r²SCAN run on Mn₃Pt intermetallic (space group Pm3̄m, #221) finished: near-Fermi-level density of states (DOS, window half-width ≈ 0.2 eV) = 1.119 states/eV per atom, mean Fermi velocity ⟨v_F⟩ = 2.823 10⁵ m/s, spin polarization near the Fermi level = 37.10 %, largest atomic spin magnetic moment = 3.072 Bohr magnetons [expt.: ordered moment 3 μB (for Mn, give or take 0.3, at 77 K, by neutron diffraction, on a powder)]
r²SCAN run on Pb₂Cd₂S₃Te (space group Cm, #8), (010) slab, 10.2 Å film finished: ionization potential (IP) = 5.05 eV
HSE run on Y₄RuIr₂ intermetallic (space group R3̄m, #166), neutral H in an interstitial position (Hᵢ), 28-atom cell, from the pure elements (remark: doubtful: it includes the strain energy of another functional's geometry) finished: E_form = -0.84 eV
GGA-PBEsol run on RuBC (space group Amm2) finished: Debye temperature (elastic) = 743.8 K
MGGAC run on lanthanum ruthenium palladium silicide (LaRuPdSi₂) (space group I4̄m2, #119), (100) slab, 6.2 Å film finished: near-Fermi-level density of states (DOS, window half-width ≈ 0.2 eV) = 0.666 states/eV per atom
HISS run on RuSeTe (space group P2₁3, #198), (001) slab, 6.2 Å film finished: theoretical band gap E_g = 2.13 eV
HSEsol run on strontium lanthanum selenide (SrLa₄Se₅) (space group I4/mmm, #139), (110) slab, 6.0 Å film finished: near-Fermi-level density of states (DOS, window half-width ≈ 0.2 eV) = 0.373 states/eV per atom
DFT-LDA run on hafnium silicide (HfSi₂) (space group P6₂22, #180), (112̄0) slab, 10.6 Å film finished: near-Fermi-level density of states (DOS, window half-width ≈ 0.2 eV) = 0.506 states/eV per atom